Formula & Space group & Case & Theory & Remark & Highest Γ-point phonon frequency [cm^-1] & measured \\
\hline
BaCuTe$_{2}$ & P4/nmm & - & DFT-PBEsol & without LO-TO splitting & 197 & - \\
C$_{22}$H$_{24}$O$_{4}$ & P$\bar{1}$ & - & rVV10 & doubtful: the cell isn't fully relaxed; without LO-TO splitting & 3144 & - \\
TaMoCN & P3m1 & - & PET-OMat-S (machine-learned potential) & without LO-TO splitting & 701 & - \\
RhCo$_{2}$Pt$_{2}$Al$_{5}$ & P4/mmm & - & DFT-PBEsol & without LO-TO splitting & 404 & - \\
Y$_{6}$AsS$_{4}$ & Cmcm & - & DFT-PBEsol & without LO-TO splitting & 332 & - \\
Ta$_{4}$Co$_{7}$Ag & R$\bar{3}$m & - & DFT-PBEsol & without LO-TO splitting & 387 & - \\
SrCaZr$_{2}$O$_{6}$ & I$\bar{4}$2m & - & MACE-MPA-0 (machine-learned potential) & without LO-TO splitting & 772 & - \\
InAlB2As4 & I-42m & - & DFT-PBEsol & without LO-TO splitting & 587 & - \\
SiGe & P$\bar{6}$m2 & (10$\bar{1}$0)-plane biaxial strain: +0.75% & DFT-PBEsol & without LO-TO splitting & 453 & Si0.5Ge0.5 (diamond-type random alloy, Fd-3m): highest zone-centre phonon = 490 cm⁻¹ (film, 300 K, Raman scattering) \\
Sb$_{2}$Te$_{3}$ & R$\bar{3}$c & - & DFT-PBEsol & without LO-TO splitting & 151 & Sb2Te3 (rhombohedral layered tetradymite type, R-3m): highest zone-centre phonon = 165.3 cm⁻¹ (single crystal, 300 K, Raman spectroscopy) \\
Pt$_{2}$Cu$_{7}$ & Immm & - & EAM (force field) & without LO-TO splitting & 262 & - \\
LaCuAuGe$_{2}$ & I$\bar{4}$m2 & - & DFT-HSE06 & without LO-TO splitting & 245 & - \\